Computed values

Task: estimate the DFT (PBE) result for GaY3N4 in P3m1, No. 156 (at 16 GPa) (remark: doubtful).
Answer: static dielectric constant ε0 196.8

Task: estimate the PBE+D3(BJ) result for WMoS2Se2 in Pm (+4.5% uniaxial strain along [100]).
Answer: static dielectric constant ε0 14.1

Q: What does DFT-LDA give for GaP (gallium phosphide) in P6_3mc, No. 186 (at 10 GPa)?
A: The static dielectric constant ε0 is 11.3.
When GaP (zincblende, F-43m) at ambient pressure is measured, the static permittivity is 11.1 (298 K).

Q: What does DFT (PBEsol) give for anatase titanium dioxide in I4_1/amd, No. 141 (at 2 GPa)?
A: The static dielectric constant ε0 is 46.3.
Experiment gives TiO2 (anatase, I41/amd) at ambient pressure a static permittivity of 31 (298 K, at 1 MHz).

Q: What does r2SCAN meta-GGA give for C in Cmcm?
A: The static dielectric constant ε0 is 5.5.
When C (phase not stated) is measured, the static permittivity is 5.7.

Task: estimate the DFT (PBE) result for layered hexagonal aluminum nitride (remark: doubtful).
Answer: static dielectric constant ε0 29.1
Experiment gives AlN (hexagonal, P63mc) a static permittivity of 8.5.

Q: What does DFT (PBEsol) give for InScY2N4 in C2/m, No. 12 (+2.4% uniaxial strain along [001], other dimensions held)?
A: The static dielectric constant ε0 is 57.8.

Task: estimate the DFT (PBE) result for rutile germanium dioxide in P4_2/mnm, No. 136 (started as rutile) (remark: doubtful).
Answer: static dielectric constant ε0 15.3
Experimentally, GeO2 (P42/mnm) has a static permittivity of 14.5 (single crystal, in the basal plane, infrared reflectance).

Task: estimate the DFT (PBEsol) result for Sc2O3 (scandium oxide) in R-3c, No. 167.
Answer: static dielectric constant ε0 20.4
When Sc2O3 (Ia-3) is measured, the static permittivity is 14.

Q: What does DFT (PBE) give for calcite-type aluminum orthoborate?
A: The static dielectric constant ε0 is 8.8.

Task: estimate the r2SCAN meta-GGA result for wurtzite boron nitride.
Answer: static dielectric constant ε0 6.9
In the lab, BN (phase not stated) shows a static permittivity of 7.1.

Q: What does DFT (PBE) give for ZnMgO2 in P-4m2, No. 115 (+4.5% shear strain between [100] and [001])?
A: The static dielectric constant ε0 is 7.8.

Task: estimate the DFT (PBEsol) result for Mg2CdCaS4 in Cm.
Answer: static dielectric constant ε0 7.4

Task: estimate the DFT (PBE) result for Ga3AlO6 in R3, No. 146.
Answer: static dielectric constant ε0 14.8

Q: What does r2SCAN meta-GGA give for MgNaAs in P4/nmm, No. 129?
A: The static dielectric constant ε0 is 15.9.

Task: estimate the r2SCAN meta-GGA result for GeSiO4 in Cmmm, No. 65 (-2.4% uniaxial strain along [100]).
Answer: static dielectric constant ε0 11.5

Q: What does DFT (PBEsol) give for Al3InP2As2 in P3m1, No. 156 (remark: doubtful)?
A: The static dielectric constant ε0 is 12.1.

Task: estimate the DFT (PBEsol) result for tetragonal hafnium oxide.
Answer: static dielectric constant ε0 61.5
When HfO2 (phase not stated) is measured, the static permittivity is 25 (gate dielectric).

Q: What does DFT (PBEsol) give for Al5GaP6 in Pmm2, No. 25?
A: The static dielectric constant ε0 is 10.9.

Q: What does DFT (PBEsol) give for alpha-cristobalite silica (+1.2% biaxial strain in the (001) plane)?
A: The static dielectric constant ε0 is 4.0.
Experiment gives unstrained SiO2 (cristobalite, P41212) a static permittivity of 3.81 (ceramic, microwave frequency).

Q: What does DFT (PBEsol) give for Na3PS4 in I-43m (+4.5% uniaxial strain along [111])?
A: The static dielectric constant ε0 is 11.3.

Q: What does DFT (PBEsol) give for Li2HCl in R-3m, No. 166 (+1% uniaxial strain along [1-100])?
A: The static dielectric constant ε0 is 17.2.

Q: What does DFT (PBEsol) give for zinc-blende CdS in F-43m (+0.75% biaxial strain in the (110) plane) (remark: doubtful)?
A: The static dielectric constant ε0 is 10.1.
Experiment gives unstrained CdS (P63mc) a static permittivity of 9.53 (compressional-mode transducer orientation).

Q: What does r2SCAN meta-GGA give for cubic cesium hexafluoroaluminate?
A: The static dielectric constant ε0 is 9.0.

Task: estimate the DFT (PBE) result for TlScS2 in P6_3/mmc, No. 194 (-1.2% biaxial strain in the (10-10) plane).
Answer: static dielectric constant ε0 27.8

Task: estimate the DFT (PBE) result for A-lanthanum oxide (+1% biaxial strain in the (0001) plane) (remark: doubtful: the differences between the cells may be largely numerical noise or rounding).
Answer: static dielectric constant ε0 33.6
Experiment gives unstrained La2O3 (P-3m1) a static permittivity of 30 (approximate).

Task: estimate the DFT (PBEsol) result for KBr (potassium bromide) in Pm-3m, No. 221.
Answer: static dielectric constant ε0 8.6
Measurements on KBr (Fm-3m) find a static permittivity of 4.81.

Task: estimate the DFT (PBE) result for GaAl2As3 in P3m1 (remark: doubtful).
Answer: static dielectric constant ε0 13.4

Q: What does DFT (PBE) give for InSc3YN5 in R3m, No. 160?
A: The static dielectric constant ε0 is 60.3.

Q: What does r2SCAN meta-GGA give for Si9Ge3N16 in P1, No. 1 (-1.5% biaxial strain in the (100) plane)?
A: The static dielectric constant ε0 is 8.0.

Q: What does DFT (PBE) give for normal spinel magnesium orthostannate?
A: The static dielectric constant ε0 is 10.0.
In the lab, Mg2SnO4 (alloy, Fd-3m) shows a static permittivity of 7.6 (microwave cavity).

Task: estimate the r2SCAN meta-GGA result for Cu3TeS3Cl in R3m (+1% biaxial strain in the (11-20) plane) (remark: doubtful).
Answer: static dielectric constant ε0 11.4